Simulation summary

At the PBEsol+D3(BJ) level, fluorite-type strontium dichloride (-0.8% [110] uniaxial strain) shows a V/N of 26.6 Å^3/atom. Measurements on unstrained SrCl2 (Fm-3m) find a volume of 28.23 Å³/atom (diffraction).

At the PET-MAD-S 1.6+D3(BJ) (machine-learned potential) level, CdZn₇S₈ (P3m1) shows a lattice thermal conductivity (κ_xx + κ_yy + κ_zz)/3 at 300 K of 12.95 W/(m·K), a lattice contribution to the thermal conductivity normal to the c axis at 300 K of 15.18 W/(m·K), a c-axis component of the lattice thermal conductivity tensor at 300 K of 8.493 W/(m·K) and an average κ_L at 300 K (isotopically pure) of 14.14 W/(m·K).

At the r2SCAN50 level, NaCaP (F-43m) shows a calculated band-gap energy of 4.70 eV.

At the vdW-DF3-opt1 level, Mg4S2SeTe (Pm) shows an electron effective mass of 0.22 m0.

According to r²SCAN, Pb3Hg2SSe4 (R3m) (on the lattice of Cd3Hg2SSe4) has a calculated band-gap energy of 0.16 eV.

At the SevenNet-0 (machine-learned potential) level, NbPt₂ (Cmcm) shows a wavenumber of the lowest-lying optical phonon at the Brillouin zone centre (negative if imaginary) of 25.33 cm-1.

According to GGA-PBEsol, Na₂In₃BrCl₄ (C2/m) has a K_0 of 18 GPa.

According to r²SCAN, Ta₂NiPdAl₂ (C2/m) has a DOS within ~0.2 eV of E_F of 0.720 states/eV per atom.

According to r2SCAN+D3(BJ)-ATM, Rb2YScS4 (P2/m) has a static relative permittivity of 12.4.

According to GGA-PBEsol, epsilon-dititanium nitride (P4₂/mnm) (-0.75% [110] uniaxial strain) (remark: without LO-TO splitting) has a highest Γ-point phonon frequency of 661 cm-1.

At the r2SCAN+rVV10 level, SnHgSe2 (R3m) shows a ΔE_f of -0.20 eV per atom.

At the r²SCAN level, Ni₂AuCd (P4/mmm) (-1% [100] uniaxial strain) (remark: without LO-TO splitting) shows a highest Γ-point phonon frequency of 225 cm-1.

At the GGA-PBEsol level, matlockite-type BaFBr shows a wavenumber of the lowest-lying optical phonon at the Brillouin zone centre (negative if imaginary) of 73.54 cm-1, a lattice thermal conductivity (κ_xx + κ_yy + κ_zz)/3 at 300 K of 2.295 W/(m·K), a lattice contribution to the thermal conductivity normal to the c axis at 300 K of 2.538 W/(m·K), a c-axis component of the lattice thermal conductivity tensor at 300 K of 1.809 W/(m·K) and an average κ_L at 300 K (isotopically pure) of 2.309 W/(m·K).

At the GGA-PBEsol level, Na4Cl3Br (Pm-3m) shows a relative permittivity ε_r (electronic contribution, averaged over directions) of 2.656, a directionally averaged long-wavelength refractive index of 1.630 and an optical birefringence (extraordinary minus ordinary) of 0.000.

At the OFR2 level, CsSrH₂F (P4/mmm) shows a V/N of 21.8 Å^3/atom.

At the SevenNet-0 (machine-learned potential) level, Be₂Zn₂TeS₃ (Cm) (remark: without LO-TO splitting) shows a highest Γ-point phonon frequency of 491 cm-1.

At the PET-MAD-S 1.6 (machine-learned potential) level, ZrTa₂TiB₄ (Pmm2) shows a G_Hill of 169.8 GPa, a polycrystalline Young's modulus (Hill) of 401.1 GPa, a Poisson's ratio from the Hill-averaged bulk and shear moduli of 0.181, a longitudinal wave velocity of the polycrystalline aggregate of 6.689 km/s, a polycrystalline shear wave velocity of 4.175 km/s and a Θ_D (elastic) of 605.1 K.

According to PET-OMAD-S (machine-learned potential), Ti₄IrPt₃Ge₄ (P4̄3m) has a V/N of 17.2 Å^3/atom.

According to r²SCAN, Mn2FeSn (F-43m) has a density ρ of 7.883 g/cm3, an average nearest-neighbour interatomic distance of 2.690 Å, an a of 6.211 Å and an average Sn-site bond length (8 nearest neighbors) of 2.690 Å.

At the HSEsol+SOC level, Mo₃Ru (Pm3̄n) shows a DOS within ~0.2 eV of E_F of 0.846 states/eV per atom.

At the GGA-PBEsol level, In₂GaN₃ (P3̄m1) (uniaxial ε_[0001] = +1.5%, ε_⊥ = 0) shows a calculated band-gap energy of 0.34 eV.

According to MACE-MPA-0 (machine-learned potential), MgScHf (P4/nmm) has a C44 of 51.37 GPa, a Poisson's ratio from the Hill-averaged bulk and shear moduli of 0.240, a longitudinal wave velocity of the polycrystalline aggregate of 4.038 km/s, a polycrystalline shear wave velocity of 2.361 km/s and a Θ_D (elastic) of 273.9 K.

According to GGA-PBEsol, WRuNi₂ (I4/mmm) has a room-temperature resistivity of 34.9 μΩ·cm.

At the HSE level, stannic sulfide (SnS₂) (P2₁) shows a V/N of 30.8 Å^3/atom.